Calculated properties

| crystal | symmetry | case | theory | remark | result | measured |
|---|---|---|---|---|---|---|
| HfTi2O6 | C2 | - | LDA | doubtful: it includes the strain energy of another functional's geometry | formation energy -3.25 eV atom⁻¹ | - |
| gallium(II) sulfide | - | sheet, uniaxial ΔL/L<sub>0</sub> = -0.75% along the in-plane direction orthogonal to a shortest lattice vector | PBEsol | - | electron affinity χ 3.81 eV | - |
| Ba<sub>2</sub>Zr<sub>2</sub>N<sub>3</sub>F<sub>3</sub> | P4mm | -0.5% biaxial strain parallel to (001) | PBE | - | ε<sub>zz</sub> (z normal to the (001) plane) 0.598 % | - |
| L10 CoNi | - | - | r2SCAN | - | total magnetic moment per atom 1.27 Bohr magnetons per atom | CoNi (Fm-3m): saturation moment per atom 1.2 μB (extrapolated to 0 K and infinite field, magnetic induction) |
| tin | Imma | under biaxial strain of -4.5% in the (001) plane, other dimensions fixed | GFN1-xTB (tight binding) | doubtful | strain energy per atom 90.61 meV atom⁻¹; average in-plane stress (σ<sub>xx</sub> + σ<sub>yy</sub>)/2 (tensile > 0) -16.04 GPa | - |
| Zr<sub>4</sub>Cr<sub>2</sub>C<sub>3</sub>N<sub>3</sub> | P4mm | spin-unpolarized | PBE | - | theoretical band gap E<sub>g</sub> 0.00 eV | - |
| tungsten molybdenum oxide WMoO<sub>6</sub> | P4mm | at a pressure of 6 GPa | LDA | - | volume 13.2 Å³/atom | - |
| Fe<sub>2</sub>PtPdNi<sub>4</sub> intermetallic | Pmmm | - | PBEsol | - | DOS within ~0.2 eV of E<sub>F</sub> 0.816 states/eV per atom; spin polarization ratio near the Fermi energy -61.73 %; maximum site-projected spin moment 2.980 Bohr magnetons | - |
| CaGa<sub>2</sub> intermetallic | Fd-3m | - | r2SCAN | - | DOS within ~0.2 eV of E<sub>F</sub> 0.432 states/eV per atom | - |
| chromium rhodium oxide CrRh<sub>2</sub>O<sub>4</sub> | Fd-3m | - | PBE | doubtful | DOS within ~0.4 eV of E<sub>F</sub> 0.852 states/eV per atom | - |
| rutile TiO2 | P42/mnm | +0.75% biaxial strain in the (100) plane | PBE | - | cell parameter along the c axis 2.986 Å; density 4.127 g/cm³; average nearest-neighbour interatomic distance 1.965 Å; distance from oxygen to the closest atom in its first coordination shell 1.965 Å; longest center-to-vertex distance in the O coordination polyhedron 2.004 Å; ε<sub>zz</sub> (z normal to the (100) plane) -0.917 % | unstrained TiO2 (rutile, P42/mnm): a = 4.58, c = 2.95 Å, density 4.24 g/cm³ |
| tungsten molybdenum sulfide WMoS<sub>4</sub> | P-6m2 | +3% biaxial strain parallel to (0001) | GFN1-xTB (tight binding) | doubtful: it relaxed to a cell whose proportions differ from the given one's by over 8% | theoretical band gap E<sub>g</sub> 0.39 eV | unstrained WMoS4 (alloy, P63/mmc): band gap 1.4 eV (photoluminescence at ambient conditions) |
| Ni3In2 | R-3m | - | PBEsol | doubtful: it includes the strain energy of another functional's geometry | formation energy -0.16 eV atom⁻¹ | - |
| B1 barium telluride | - | - | r2SCAN | - | density 4.963 g/cm³; average nearest-neighbour interatomic distance 3.539 Å; lattice constant a 7.078 Å; ⟨d<sub>NN</sub>⟩ (Te site, 6-fold coordination) 3.539 Å | density 5.13 g/cm³ (298 K), a = 6.99 Å (rock-salt, 298 K) |
| α-tin monoxide | - | - | LDA (VWN) | doubtful: the gap is so narrow that the bands may be crossed or inverted | theoretical smallest direct gap 1.886 eV | smallest direct gap 2.5 eV |
| Sc2PbS4 | Pnma | - | PBE | - | volume 21.9 Å³/atom | volume 21.40 Å³/atom (diffraction) |
| BiAlS3 | R3c | - | PBE+D3(BJ) | - | formation energy -0.79 eV atom⁻¹ | - |
| tantalum iron silicide Ta<sub>5</sub>Fe<sub>4</sub>Si<sub>4</sub> | I4/m | - | PBE | - | maximum site-projected spin moment 0.000 Bohr magnetons | - |
| niobium selenide Nb<sub>2</sub>Se<sub>5</sub> | I4/mmm | at a pressure of 2 GPa | PBEsol | - | DOS within ~0.2 eV of E<sub>F</sub> 0.506 states/eV per atom | - |
| BaSrZrTiO<sub>6</sub> | F-43m | +1% biaxial strain parallel to (001) | PBE | - | volume 13.8 Å³/atom | - |
| MnFe<sub>4</sub> intermetallic | I4/mmm | -2% biaxial strain parallel to (001) | PBE | doubtful | theoretical band gap E<sub>g</sub> 0.00 eV | - |
| Ti<sub>8</sub>Si<sub>5</sub>Ge<sub>3</sub> | Cm | at a pressure of 2 GPa | revTPSS | - | DOS within ~0.4 eV of E<sub>F</sub> 0.545 states/eV per atom | - |
| platinum nickel sulfide PtNiS<sub>2</sub> | R3m | - | PBE+D3(BJ) | - | formation energy -0.30 eV atom⁻¹ | - |
| ScInN2 | P2/m | - | PBEsol | - | theoretical band gap E<sub>g</sub> 1.53 eV | - |